{"formula": "bromellite (BeO)", "case": "-0.75% strain applied along the [0001] axis", "expt.": "unstrained BeO (P63mc): band gap = 10.59 eV (ground-state structure, not zinc-blende; at Γ)", "xc": "B3PW91", "calculated minimum direct energy gap [eV]": 9.869}
{"formula": "MgAl2S4", "sg": "R-3m", "expt.": "MgAl2S4 (Pnma): optical gap = 4.33 eV (at 13 K, by optical absorption, on a single crystal)", "xc": "GW (G0W0@r²SCAN)", "calculated minimum direct energy gap [eV]": 4.027}